Within LAK, fergusonite LuNbO4 [C2/c] (-1% biaxial strain in the (001) plane) is found to have a computed band gap of 4.23 eV.
CrMoPt8 [P4/m] was studied in BEEF-vdW (remark: doubtful: the cell isn't fully relaxed), where its magnetic moment equals 0.20 μB/atom.
Within r²SCAN, Y2O2Se (yttrium oxyselenide) [#164] ((0001)-plane biaxial strain: +3.6%) is found to have an energy relative to the unstrained cell of 28.09 meV/atom and a mean in-plane stress, positive in tension of 6.856 GPa.
Within r²SCAN, half-Heusler AsCoTi (pressure: 12 GPa) is found to have a lowest optical phonon at the zone centre (negative if imaginary) of 282.7 cm⁻¹, a mean lattice thermal conductivity at 300 K of 45.12 W/(m K) and a mean lattice thermal conductivity at 300 K with a single isotope of each element of 46.35 W/(m K).
Within PET-OMat-S (machine-learned potential), BaO6PtS [#149] is found to have an elastic constant C44 of 33.34 GPa, a Poisson's ratio (Hill average) of 0.323, a longitudinal speed of sound in a polycrystal of 5.204 km/s, a transverse speed of sound in a polycrystal of 2.662 km/s and an elastic Debye temperature of 368.8 K.
Within HSE06, RuZn2Zr3 [#123] is found to have a volume of 18.0 Å³/atom.
As measured, K2ZnCl4 (Pna21) has a volume of 28.60 Å³/atom (diffraction). K2ZnCl4 (KZC) [#139] was studied in HSE06, where its volume equals 27.3 Å³/atom.
Within HSE06, Br5GaK4 [#79] is found to have a lowest optical phonon at the zone centre (negative if imaginary) of 39.82 cm⁻¹.
When BiCuS2 (Pnma) is measured, the band gap is 1.65 eV (approximate value). BiCuS2 [#122] was studied in r²SCAN, where its computed smallest direct gap equals 0.427 eV.
ZnSiN2 [I-42d] (at 5 GPa) was studied in SevenNet-0 (machine-learned potential), where its volume equals 10.3 Å³/atom.
Within PBEsol, 2H-CuO2Y ((0001)-plane biaxial strain: +1%) is found to have a computed smallest direct gap of 2.724 eV.
Within PBEsol, CaMg3Ge8 [R-3m] is found to have a formation energy of -0.18 eV/atom.
Ag2AuRbS2 [#12] was studied in r2SCAN+rVV10, where its computed smallest direct gap equals 2.347 eV.
Within PBEsol, K2Se2Zn [#72] (in the K2ZnTe2 lattice) (remark: without LO-TO splitting) is found to have a highest zone-center phonon of 198 cm-1.
Ni5PdTi2 [#21] was studied in EAM (force field), where its transverse speed of sound in a polycrystal equals 1.877 km/s and its elastic Debye temperature equals 268.8 K.
CGe2Si [#115] (pressure: 12 GPa) was studied in MACE-MPA-0 (machine-learned potential) (remark: doubtful: it relaxed to a cell whose proportions differ from the given one's by over 8%), where its volume equals 15.0 Å³/atom.
ε-InSe [P-6m2] (+1.5% uniaxial strain along [11-20]) was studied in r2SCAN+D3(BJ), where its lowest optical phonon at the zone centre (negative if imaginary) equals 16.67 cm⁻¹.
Within HSE06, Pb3SeSnTe3 [#123] is found to have a computed band gap of 0.16 eV.
F6Li2MoNa [#148] (under uniaxial strain of -3% in the [0001] direction) was studied in PBEsol+DMFT, where its largest lasting moment of a d shell in the paramagnet equals 2.874 μB and its largest instantaneous moment of a d shell equals 2.966 μB.
Au4Ca3P4Sr [#12] was studied in PET-OMat-S (machine-learned potential), where its shear modulus (Hill average) equals 32.58 GPa, its Young's modulus (Hill average) equals 84.27 GPa, its highest zone-centre vibration of the computed cell equals 307.7 cm⁻¹, its energy of mixing from SrAuP and CaAuP in the P63/mmc structure equals 5.019 meV/atom, its Poisson's ratio (Hill average) equals 0.293 and its longitudinal speed of sound in a polycrystal equals 3.960 km/s.
S2Se4Sn2Ti [#12] was studied in r2SCAN+D3(BJ), where its lattice constant a equals 13.66 Å, its lattice constant b equals 3.678 Å, its lattice constant c equals 8.939 Å, its density equals 5.108 g/cm³, its mean distance to the nearest neighbour equals 2.579 Å and its β of the conventional cell equals 105.7 °.
Within HSE12, ordered Ba0.5Sr0.5I2 [#166] is found to have a highest zone-centre vibration of the computed cell of 93.57 cm⁻¹.
ReRhZr2 [#123] (in the Zr2FeRh lattice) was studied in r²SCAN, where its lowest optical phonon at the zone centre (negative if imaginary) equals 128.6 cm⁻¹.
Within HSE06, GaAlPBi [Pmm2] is found to have a computed smallest direct gap of 0.335 eV and a hole mass (harmonic mean over directions) of 0.094 m_e.
Within WC, La2PtRu3 [#166] is found to have a density of states within about 0.2 eV of the Fermi level of 0.737 states/eV per atom.
Within r²SCAN, Na3Au3H4F2 [Cm] (remark: doubtful) is found to have a hole mass (harmonic mean over directions) of 2.833 m_e.
P3YZn3 [#194] was studied in vdW-DF-C09 (remark: doubtful: it includes the strain energy of another functional's geometry), where its formation energy equals -0.54 eV/atom.
Fe3MoSi2 [#123] (under uniaxial strain of +0.8% in the [001] direction) was studied in HSE06, where its lowest optical phonon at the zone centre (negative if imaginary) equals 144.0 cm⁻¹.
CuTa2W2 [#139] was studied in r²SCAN, where its volume equals 15.9 Å³/atom.
InGa3NSb3 [P3m1] was studied in GAM, where its density of states within about 0.2 eV of the Fermi level equals 0.249 states/eV per atom.
Within HSE06, AgCa4Zn [#97] is found to have a computed band gap of 0.00 eV.
Cs2Sb2STe2Se [P1] was studied in r2SCAN+SOC, where its formation energy equals -0.73 eV/atom.